Simulation summary

As measured, BP (F-43m) has a Poisson's ratio of 0.19. At the r2SCAN+rVV10 level, BP (boron phosphide) [P6₃/mmc] shows an elastic stiffness coefficient c44 of 7.36 GPa and a polycrystalline Poisson's ratio ν (Hill average) of 0.223.
At the SevenNet-l3i5 (machine-learned potential) level, BiAuCs₂Br₆ [P4/mmm] shows an elastic stiffness coefficient c44 of 4.68 GPa.
According to SevenNet-l3i5 (machine-learned potential), Ba2TiNbO6 [P4/mmm] has an elastic stiffness coefficient c44 of 82.85 GPa.
According to SevenNet-0 (machine-learned potential), Sn₃Zr₃N₈ [R-3m] has an elastic stiffness coefficient c44 of 62.51 GPa.
At the PET-OMat-S (machine-learned potential) level, Ni₃Pt₃FeV [P-4m2] shows an elastic stiffness coefficient c44 of 112.2 GPa, a polycrystalline Poisson's ratio ν (Hill average) of 0.314, an isotropic aggregate V_P of 4.836 km/s, an aggregate shear-wave velocity V_S of 2.521 km/s and a Debye temperature from elastic wave velocities of 355.8 K.
As measured, CoF2 (P42/mnm) has an ordered moment of 2.57 μB (rutile, powder, for Co, neutron diffraction) and a Poisson's ratio of 0.347 (rutile, 298 K, Hill average from single-crystal elastic constants, ultrasonic pulse). According to DFT (PBEsol), CoF₂ (cobalt difluoride) [P4₂/mnm] has an elastic stiffness coefficient c44 of 37.39 GPa, a maximum spin magnetic moment on a single atom of 2.682 μ_B and a polycrystalline Poisson's ratio ν (Hill average) of 0.360.
According to PET-OMAD-S (machine-learned potential), InGa3Sb4 [R3m] has an elastic stiffness coefficient c44 of 20.40 GPa, a polycrystalline Poisson's ratio ν (Hill average) of 0.281, an estimated Vickers hardness (empirical correlation) of 3.549 GPa, an isotropic aggregate V_P of 3.706 km/s, an aggregate shear-wave velocity V_S of 2.047 km/s and a Debye temperature from elastic wave velocities of 218.5 K.
When Ti (P63/mmc) is measured, the longitudinal speed of sound is 6130 m/s, or 6.13 km/s (293 K). When Ti (hcp, P63/mmc) is measured, the Poisson's ratio is 0.321. When Ti (phase not stated) is measured, the transverse speed of sound is 3125 m/s (polycrystal, 293 K, isotropic, unbounded solid) and the Debye temperature is 420 K (low temperature limit). At the DFT (PBE) level, face-centered cubic titanium shows an elastic stiffness coefficient c44 of 57.17 GPa, a polycrystalline Poisson's ratio ν (Hill average) of 0.353, an isotropic aggregate V_P of 5.892 km/s, an aggregate shear-wave velocity V_S of 2.807 km/s and a Debye temperature from elastic wave velocities of 362.9 K.
According to MACE-MPA-0 (machine-learned potential), Al₂YScO₆ [P-3m1] has an elastic stiffness coefficient c44 of 136.4 GPa, a polycrystalline Poisson's ratio ν (Hill average) of 0.287, an isotropic aggregate V_P of 8.315 km/s, an aggregate shear-wave velocity V_S of 4.541 km/s and a Debye temperature from elastic wave velocities of 671.7 K.
At the MACE-MPA-0 (machine-learned potential) level, Cu2GaScO4 [P-3m1] (on the lattice of Cu2GaAlO4) shows an elastic stiffness coefficient c44 of 13.38 GPa.
According to EAM (force field), Ni₆PdCo [P4/mmm] has an elastic stiffness coefficient c44 of 102.6 GPa, a polycrystalline Poisson's ratio ν (Hill average) of 0.320, an isotropic aggregate V_P of 5.319 km/s, an aggregate shear-wave velocity V_S of 2.738 km/s and a Debye temperature from elastic wave velocities of 404.6 K.
According to MACE-MPA-0 (machine-learned potential), Ba₂PNbO₆ [P4/mmm] (remark: doubtful: it relaxed to a cell whose proportions differ from the given one's by over 8%) has an elastic stiffness coefficient c44 of 33.28 GPa.
Measurements on Nb (Im-3m) find a C44 of 28.7 GPa (bcc, single crystal, adiabatic), a Poisson's ratio of 0.38, a longitudinal speed of sound of 4.92 km/s (polycrystal, 293 K), a transverse speed of sound of 2090 m/s, or 2.09 km/s and a Debye temperature of 277 K (calorimetric, low-temperature specific heat). According to DFT (PBEsol), Nb (niobium metal) [Im-3m] has an elastic stiffness coefficient c44 of 18.26 GPa, a polycrystalline Poisson's ratio ν (Hill average) of 0.422, an isotropic aggregate V_P of 5.043 km/s, an aggregate shear-wave velocity V_S of 1.854 km/s and a Debye temperature from elastic wave velocities of 241.8 K.
At the MACE-MPA-0 (machine-learned potential) level, Ag₂MgSiSe₄ [I-4] shows an elastic stiffness coefficient c44 of 15.44 GPa, a polycrystalline Poisson's ratio ν (Hill average) of 0.374, an isotropic aggregate V_P of 3.702 km/s, an aggregate shear-wave velocity V_S of 1.660 km/s and a Debye temperature from elastic wave velocities of 188.5 K.
As measured, AlN (P63mc) at ambient pressure has a C44 of 118 GPa. According to MEAM (force field), 2H-aluminum nitride (at 10 GPa) has an elastic stiffness coefficient c44 of 71.31 GPa.
According to GFN1-xTB (tight binding), Bi₅SbTe₆ [P3m1] has an elastic stiffness coefficient c44 of 33.68 GPa and a polycrystalline Poisson's ratio ν (Hill average) of 0.348.
According to PET-OMat-S (machine-learned potential), Zn₂Mg₂S₃Se [P3m1] (on the lattice of Cd2Zn2S3Se) has an elastic stiffness coefficient c44 of 18.92 GPa, a polycrystalline Poisson's ratio ν (Hill average) of 0.274, an isotropic aggregate V_P of 4.898 km/s, an aggregate shear-wave velocity V_S of 2.734 km/s and a Debye temperature from elastic wave velocities of 314.3 K.
At the PET-OMAD-S (machine-learned potential) level, Li₂Ge₅ [P4/mbm] shows an elastic stiffness coefficient c44 of 39.96 GPa, a polycrystalline Poisson's ratio ν (Hill average) of 0.288, an isotropic aggregate V_P of 4.215 km/s, an aggregate shear-wave velocity V_S of 2.301 km/s and a Debye temperature from elastic wave velocities of 301.2 K.
At the PET-OMAD-S (machine-learned potential) level, AgTiSi₂ [P4/nmm] shows an elastic stiffness coefficient c44 of 75.43 GPa.
According to DFT (PBEsol), AgTh₂ [I4/mcm] has an elastic stiffness coefficient c44 of 35.56 GPa, a polycrystalline Poisson's ratio ν (Hill average) of 0.341, an isotropic aggregate V_P of 3.207 km/s, an aggregate shear-wave velocity V_S of 1.577 km/s and a Debye temperature from elastic wave velocities of 176.2 K.
At the PET-OMat-S (machine-learned potential) level, Sr2VTaO6 [P4/mmm] shows an elastic stiffness coefficient c44 of 80.73 GPa.
According to PET-OMAD-S+D3(BJ) (machine-learned potential), Ge3Hf3N8 [P-6] has an elastic stiffness coefficient c44 of 33.55 GPa, a polycrystalline Poisson's ratio ν (Hill average) of 0.378, an isotropic aggregate V_P of 4.953 km/s, an aggregate shear-wave velocity V_S of 2.192 km/s and a Debye temperature from elastic wave velocities of 303.7 K.
At the PET-OMat-S (machine-learned potential) level, GeSn₅N₈ [I-4] shows an elastic stiffness coefficient c44 of 75.82 GPa, a polycrystalline Poisson's ratio ν (Hill average) of 0.286 and an estimated Vickers hardness (empirical correlation) of 6.774 GPa.
According to MACE-MPA-0 (machine-learned potential), Ge3STe2 [I4/mmm] has an elastic stiffness coefficient c44 of 16.32 GPa, a polycrystalline Poisson's ratio ν (Hill average) of 0.262, an isotropic aggregate V_P of 4.056 km/s, an aggregate shear-wave velocity V_S of 2.305 km/s and a Debye temperature from elastic wave velocities of 261.6 K.
At the PET-MAD-S 1.6 (machine-learned potential) level, Al₅Y₂N₇ [R-3m] shows an elastic stiffness coefficient c44 of 142.2 GPa, a polycrystalline Poisson's ratio ν (Hill average) of 0.230, an isotropic aggregate V_P of 9.100 km/s, an aggregate shear-wave velocity V_S of 5.388 km/s and a Debye temperature from elastic wave velocities of 824.1 K.
According to MACE-MPA-0 (machine-learned potential), NbCoLa₂S₆ [P4/mmm] has an elastic stiffness coefficient c44 of 15.28 GPa.
According to PBE+D3(BJ), InBNP [P-6m2] (remark: doubtful) has an elastic stiffness coefficient c44 of 4.32 GPa and a polycrystalline Poisson's ratio ν (Hill average) of 0.377.
At the MACE-MPA-0 (machine-learned potential) level, RbCs₃ClI₃ [R-3m] shows an elastic stiffness coefficient c44 of 7.89 GPa.
According to PET-MAD-S 1.6 (machine-learned potential), lonsdaleite-type tin has an elastic stiffness coefficient c44 of 16.54 GPa.
At the SevenNet-0 (machine-learned potential) level, NiCoFe₂ [P-6m2] shows an elastic stiffness coefficient c44 of 52.12 GPa, a polycrystalline Poisson's ratio ν (Hill average) of 0.359, an isotropic aggregate V_P of 5.700 km/s, an aggregate shear-wave velocity V_S of 2.672 km/s and a Debye temperature from elastic wave velocities of 399.2 K.
Measurements on InAs (F-43m) find a Poisson's ratio of 0.28 (polycrystal), a longitudinal speed of sound of 4.28 km/s and a transverse speed of sound of 2.35 km/s. Measurements on InAs (sphalerite, F-43m) find a Vickers hardness of 3.3 GPa. Measurements on InAs (zincblende, F-43m) find a Debye temperature of 250.9 K (0 K, calorimetric). According to DFT (PBEsol), wurtzite InAs [P63mc] (remark: doubtful) has an elastic stiffness coefficient c44 of 20.63 GPa, a polycrystalline Poisson's ratio ν (Hill average) of 0.310, an estimated Vickers hardness (empirical correlation) of 3.638 GPa, an isotropic aggregate V_P of 3.961 km/s, an aggregate shear-wave velocity V_S of 2.079 km/s and a Debye temperature from elastic wave velocities of 227.2 K.
At the MACE-MPA-0+D3(BJ) (machine-learned potential) level, InTe [P63/mmc] shows an elastic stiffness coefficient c44 of 8.59 GPa and a polycrystalline Poisson's ratio ν (Hill average) of 0.279.